First-principles data

* beta-platinum diiodide(001) surface, thickness t = 10.2 Å: HSE06@PBE VBM depth below vacuum 6.3 eV
* aluminum nitride (P-6m2), 2D sheet, 3-layer slab: rVV10 VBM depth below vacuum 5.2 eV; vs expt.: AlN (P63mc): ionisation energy = 9.5 eV (air-exposed epitaxial film, unchanged after sputter and anneal, synchrotron ARUPS)
* barium tetrafluorostannate, 2D sheet: PBE+D3 VBM depth below vacuum 5.4 eV
* hexagonal GaTe (P63/mmc), sheet, 2 layers: MS2 VBM depth below vacuum 5.1 eV; vs expt.: GaTe (C2/m): ionisation energy = 4.95 eV
* titania(001) surface (Pnma), thickness t = 18.0 Å: r²SCAN VBM depth below vacuum 6.9 eV; vs expt.: TiO2 (P42/mnm): ionisation energy = 7.36 eV (single crystal, (001) face, photoelectron spectroscopy)
* MgHg3ZnTe5 (Imm2), (100) surface, 9.1 Å film: optB88-vdW VBM depth below vacuum 5.3 eV
* Hf2N2S(11-20) surface (P63/mmc), thickness t = 5.3 Å: revPBE VBM depth below vacuum 6.0 eV
* In2Sb4Se6Te3, 2D sheet: PBEsol VBM depth below vacuum 5.3 eV
* HfS4Sn(110) surface (Imma), thickness t = 7.7 Å: PBEsol VBM depth below vacuum 6.2 eV
* Mo2S3Se (Pm), 2D sheet, 2-layer slab: LDA+SOC (remark: doubtful) VBM depth below vacuum 5.2 eV
* tantala(010) surface (Cmmm), thickness t = 19.5 Å: BLYP VBM depth below vacuum 5.4 eV
* InGaTe5 (I-4), (100) surface, 15.9 Å film: PBEsol VBM depth below vacuum 5.4 eV
* GeO4Si(010) surface (P21/c), thickness t = 8.6 Å: PBEsol VBM depth below vacuum 8.4 eV
* HgSSeZn(11-20) surface (P3m1), thickness t = 6.1 Å: r²SCAN VBM depth below vacuum 6.1 eV
* sphalerite (zinc sulphide), (110) surface, thickness t = 7.7 Å: RPBE VBM depth below vacuum 6.1 eV; vs expt.: ionisation energy = 7.5 eV ((110) face, photoemission)
* corundum-type indium(III) oxide(0001) surface (R-3c), thickness t = 9.7 Å: PBE+D3 VBM depth below vacuum 6.6 eV; vs expt.: In2O3 (Ia-3): ionisation energy = 8.15 eV
* 4H-silicon carbide(10-10) surface, slab thickness 8.0 Å, H-passivated: PBE VBM depth below vacuum 5.0 eV
* WMoSe4 (Pmma), sheet, 2 layers: PBE+D3(BJ) VBM depth below vacuum 5.0 eV
* Br2Cs2I4Sn(110) surface (Imm2), thickness t = 20.6 Å: HSE06@PBE VBM depth below vacuum 6.4 eV
* Ge3SSeTe(010) surface (Cm), thickness t = 10.0 Å: HSEsol VBM depth below vacuum 5.4 eV
* WSSe (R3m), sheet, 3 layers: r²SCAN (remark: doubtful) VBM depth below vacuum 3.9 eV
* Sc5InN6 (Cmmm), (010) surface, 6.8 Å film: PBE VBM depth below vacuum 3.8 eV
* molybdenum disulphide, neutral Mo vacancy (V_Mo) in a sheet, -2.4% in-plane biaxial strain, 36-atom supercell: PBE VBM depth below vacuum 5.5 eV
* CdInO4Sc(11-20) surface (R3m), thickness t = 5.1 Å: PBE VBM depth below vacuum 5.1 eV
* ScInN2 (P4/mmm), (110) surface, 9.1 Å film: LAK VBM depth below vacuum 3.9 eV
* alpha-germanium(110) surface, slab thickness 8.0 Å, H-passivated: PBE+D3(BJ) VBM depth below vacuum 4.4 eV
* HfSSe (Cm), 2D sheet, 2-layer slab: PBE+D3(BJ) VBM depth below vacuum 5.7 eV
* Br4CoNi (C2/m), 2D sheet, 2-layer slab: HSE06 VBM depth below vacuum 7.2 eV
* w-boron nitride(10-10) surface (P63mc), thickness t = 11.1 Å: revPBE VBM depth below vacuum 6.4 eV
* rock-salt SnTe (Fm-3m), (001) surface, 15.7 Å film: SCAN VBM depth below vacuum 4.0 eV
* germanium monotelluride, (11-20)-oriented slab, roughly 13 angstroms thick: SCAN VBM depth below vacuum 4.9 eV
* InN, (11-20) film, about 7 Å thick, with Al for the outermost In: PBEsol VBM depth below vacuum 5.5 eV